Computed values

Task: estimate the PBE result for MnCoNi₆ intermetallic (space group P4/mmm).
Answer: density of states within about 0.2 eV of the Fermi level 1.100 states/eV per atom, spin polarisation near the Fermi level -63.56 % and largest spin moment on one atom 3.179 μB

Q: What does LDA give for CaCO₃ (calcium carbonate) (space group Pnma) (+1.6% biaxial strain in the (001) plane, other dimensions held) (remark: doubtful)?
A: The hole mass (harmonic mean over directions) is 2.716 m_e.

Q: What does rev-vdW-DF2 give for WMoTe4 (space group P-6m2) (at 6 GPa)?
A: The change in volume is -9.907 %.

Task: estimate the SevenNet-0 (machine-learned potential) result for CoIn₂ intermetallic (space group I4/mmm).
Answer: volume 18.8 Å³/atom
In experiments on CoIn2 (Fddd), the volume is 18.46 Å³/atom (diffraction).

Task: estimate the PBE result for CsCl-type ruthenium monosilicide (space group Pm-3m).
Answer: density of states within about 0.2 eV of the Fermi level 0.119 states/eV per atom, shear modulus (Hill average) 108.3 GPa, Young's modulus (Hill average) 284.7 GPa, elastic constant C11 499.9 GPa, elastic constant C12 132.6 GPa and elastic constant C44 74.96 GPa

Q: What does MACE-MPA-0 (machine-learned potential) give for hexagonal trirubidium arsenide (+1% biaxial strain in the (0001) plane)?
A: The energy relative to the unstrained cell is 0.725 meV/atom and the mean in-plane stress, positive in tension is 0.264 GPa.

Task: estimate the mBJ result for cadmium manganese selenide (CdMnSe₂) (space group Pm).
Answer: net magnetic moment 0.00 μB/atom

Task: estimate the HSE06@PBE result for zinc tungsten oxide (Zn₄WO₇) (space group F-43m) (+1% biaxial strain in the (111) plane).
Answer: calculated band gap 4.67 eV

Task: estimate the RPBE result for Ge1 Si3 (space group P3m1).
Answer: volume 21.7 Å³/atom

Task: estimate the PET-MAD-S 1.6 (machine-learned potential) result for C1 N2 V1 W2 (space group Cm) (+3% biaxial strain in the (010) plane, other dimensions held).
Answer: energy relative to the unstrained cell 41.18 meV/atom and mean in-plane stress, positive in tension 21.66 GPa

Q: What does GFN1-xTB (tight binding) give for GeSi7 (space group Cm) (started as P1)?
A: The calculated band gap is 0.42 eV.

Q: What does PBE give for Co4 Ge1 Si3 (space group R3) (at 1.5 GPa)?
A: The lattice constant a is 6.307 Å, the lattice constant c is 7.784 Å, the density is 7.294 g/cm³, the mean distance to the nearest neighbour is 2.328 Å, the shortest distance from Si to its first shell of neighbours is 2.316 Å and the longest distance from Si to its first shell of neighbours is 2.793 Å.

Task: estimate the PBE result for L21 TiZr₂Al (on the lattice of HfZr2Al) (remark: doubtful).
Answer: net magnetic moment 0.52 μB/atom

Q: What does MACE-MPA-0 (machine-learned potential) give for Co3 Ge2 Si1 Ta3 (space group P-6)?
A: The shear modulus (Hill average) is 78.14 GPa, the Young's modulus (Hill average) is 209.1 GPa, the elastic constant C11 is 291.5 GPa, the elastic constant C12 is 161.1 GPa, the elastic constant C13 is 189.6 GPa and the elastic constant C33 is 276.9 GPa.

Q: What does PBE+D3(BJ) give for WReS2Se2 (space group P3m1)?
A: The density of states within about 0.4 eV of the Fermi level is 0.416 states/eV per atom.

Q: What does PBEsol give for Br1 Cu1 Lu1 N1 (space group P3m1) (on the lattice of LuCuNI) (remark: doubtful)?
A: The mean distance from the Br site to its 3 nearest neighbours is 2.757 Å.

Task: estimate the PBEsol result for Co₂AgCu intermetallic (space group R3m).
Answer: lattice constant a 2.597 Å, lattice constant c 25.34 Å, density 9.738 g/cm³, mean distance to the nearest neighbour 2.466 Å, shortest distance from Cu to its first shell of neighbours 2.520 Å and longest distance from Cu to its first shell of neighbours 2.728 Å

Q: What does PBE give for cubic perovskite sodium metaniobate?
A: The calculated band gap is 1.64 eV.
Experiment gives it an optical gap of 3.29 eV (cubic, powder, polymerised gel synthesis, UV-visible absorption).

Q: What does PBE give for Ta₃V₃Ga₅ intermetallic (space group P6₃/mmc)?
A: The largest spin moment on one atom is 0.000 μB.

Q: What does MACE-MPA-0 (machine-learned potential) give for niobium titanium molybdenum carbide (NbTi₂MoC₄) (space group Cmm2)?
A: The volume is 10.9 Å³/atom.

Task: estimate the PBEsol result for copper cobalt tin telluride (Cu₂CoSnTe₄) (space group C2).
Answer: net magnetic moment 0.00 μB/atom

Task: estimate the PBEsol result for lead germanide (Pb₃Ge₅) (space group C222).
Answer: formation energy 0.19 eV/atom

Q: What does RPBE give for MnS₂ (manganese disulphide) (space group Pnnm) (+4.5% biaxial strain in the (001) plane, other dimensions held) (remark: doubtful)?
A: The density of states within about 0.2 eV of the Fermi level is 0.322 states/eV per atom.

Task: estimate the r²SCAN+SOC result for titanium aluminium carbide 312 MAX phase.
Answer: volume 12.7 Å³/atom

Q: What does PBE+D3 give for a free-standing 2D crystal of As₂Se₃ (diarsenic triselenide)?
A: The electron affinity is 3.97 eV.

Q: What does PBE give for Br1 Cd1 Cs1 I2 (space group Pmmm) (+1.2% uniaxial strain along [010])?
A: The calculated smallest direct gap is 1.423 eV.

Q: What does PBE+D3 give for B1 In1 P2 (space group R3m) (at 1.5 GPa)?
A: The density of states at the Fermi level is 0.072 states/eV per atom.

Task: estimate the rVV10 result for WO₂ (tungsten(IV) oxide) (space group P6₃/mmc).
Answer: bulk modulus 112 GPa

Q: What does optB88-vdW give for rutile tin(IV) oxide (space group P4₂/mnm)?
A: The calculated band gap is 0.65 eV.
In the lab, SnO2 (P42/mnm) shows a band gap of 3.6 eV (bulk).

Task: estimate the PET-OMAD-S (machine-learned potential) result for B2 N1 P1 (space group R3m).
Answer: shear modulus (Hill average) 174.1 GPa, Young's modulus (Hill average) 413.2 GPa, elastic constant C11 404.4 GPa, elastic constant C12 91.97 GPa, elastic constant C13 103.1 GPa and elastic constant C33 611.1 GPa

Q: What does LDA give for Cu1 I4 Sb1 (space group P2/m)?
A: The formation energy is -0.53 eV/atom.

Q: What does PET-MAD-S 1.6 (machine-learned potential) give for LuIn₂Ga intermetallic (space group P4/mmm)?
A: The bulk modulus is 63 GPa.